Calculated properties

## HfZrNi4B4 (Cmmm)
PBEsol results
bulk modulus: 254 GPa

## niobium vanadium bromide (NbVBr6) (I4/mmm)
PBEsol results
density: 3.950 g/cm³
mean distance to the nearest neighbour: 2.535 Å
lattice constant a: 7.187 Å
lattice constant c: 10.15 Å
mean distance from the Br site to its 2 nearest neighbours: 2.539 Å

## HfMo5Ga2 (P-4m2)
r2SCAN results
formation energy: -0.2 eV/atom

## Nb-V-Cu compound NbVCu8 (Cmmm)
PBEsol results
density of states within about 0.2 eV of the Fermi level: 0.559 states/eV per atom
shear modulus (Hill average): 61.63 GPa
Young's modulus (Hill average): 165.2 GPa
Poisson's ratio (Hill average): 0.340
longitudinal speed of sound in a polycrystal: 5.335 km/s
transverse speed of sound in a polycrystal: 2.625 km/s

## Ti-Nb-Cr compound TiNbCr4 (F-43m)
r2SCAN results
formation energy: 0.1 eV/atom

## Zr6CN5 (P-3m1), on the lattice of Ti6CN5
vdW-DF-cx results
density of states within about 0.4 eV of the Fermi level: 0.241 states/eV per atom

## GaPSSi (P3m1)
r2SCAN+rVV10 results
theoretical band gap: 1.2 eV

## Ru-Pt compound Ru2Pt (P-6m2)
HSE06 results
volume: 14 Å³/atom

## AgLaOSe (P4/nmm), uniaxial strain ∥ [001]: +1%
r2SCAN+D3(BJ)-ATM results
volume: 20 Å³/atom

## CGe3Si2 (P3m1)
GFN1-xTB (tight binding) results
density of states within about 0.2 eV of the Fermi level: 0.132 states/eV per atom
shear modulus (Hill average): 18.01 GPa
Young's modulus (Hill average): 50.49 GPa
elastic constant C11: 102.4 GPa
elastic constant C12: 90.68 GPa
elastic constant C13: 55.31 GPa

## Ca3BBiO3 (P63/mmc)
AM05 results
mean electronic relative permittivity: 6.152
long-wavelength refractive index (mean over directions): 2.480
birefringence (extraordinary less ordinary index): -0.170

## Al4CdP4S (R3m)
MACE-MPA-0 (machine-learned potential) results
volume: 22 Å³/atom

## Ba2BiTaO6 (C2/m)
HSE06+BSE results
refractive index at 589 nm with excitons: 2.455

## Al2MgSSe3 (Cm)
LDA results
theoretical band gap: 2.0 eV

## Cd3Mg3S2Se4 (P-3m1)
PBEsol results
lowest optical phonon at the zone centre (negative if imaginary): 44.22 cm⁻¹

## YIr (P63/mmc)
HSE06 results
remark: doubtful: it relaxed to a cell whose proportions differ from the given one's by over 8%
elastic constant C13: 109.5 GPa
elastic constant C33: 180.6 GPa
elastic constant C44: 45.43 GPa
Poisson's ratio (Hill average): 0.354
longitudinal speed of sound in a polycrystal: 3.967 km/s
transverse speed of sound in a polycrystal: 1.885 km/s

## tungsten ruthenium oxide (WRu3O8) (Immm)
PBEsol results
theoretical band gap: 0.0 eV

## Mg-Au-Cu compound Mg3AuCu2 (P-3m1)
r2SCAN results
resistivity times mean free path, ρλ (along c): 9.157 10⁻¹⁶ Ω m²

## Ta2GaC MAX phase (P63/mmc)
r2SCAN results
density of states within about 0.2 eV of the Fermi level: 0.358 states/eV per atom
energy relative to the R3m structure: 2.11 meV/atom

## Hf-Nb-V-In compound Hf6Nb2VIn3 (Cmmm)
HSE06 results
density of states within about 0.4 eV of the Fermi level: 0.497 states/eV per atom
spin polarisation near the Fermi level: 0.61 %

## PbSSeSn (R3m), under 2 GPa pressure
PET-OMAD-S (machine-learned potential) results
volume: 25 Å³/atom

## paramontroseite O2V (Pnma), biaxially strained by +2.4% in the (010) plane
HSE12s results
volume: 11 Å³/atom
measured: unstrained O2V (Pnma): volume 11.21 Å³/atom (diffraction)

## Ga2AlTe3 (C2/m), +1.2% uniaxial strain along [010]
r2SCAN+D3(BJ) results
energy relative to the unstrained cell: 0.895 meV/atom
uniaxial stress, positive in tension: 0.761 GPa

## In5NAs3Sb (R3m), at 2 GPa
r2SCAN results
lowest optical phonon at the zone centre (negative if imaginary): 26.35 cm⁻¹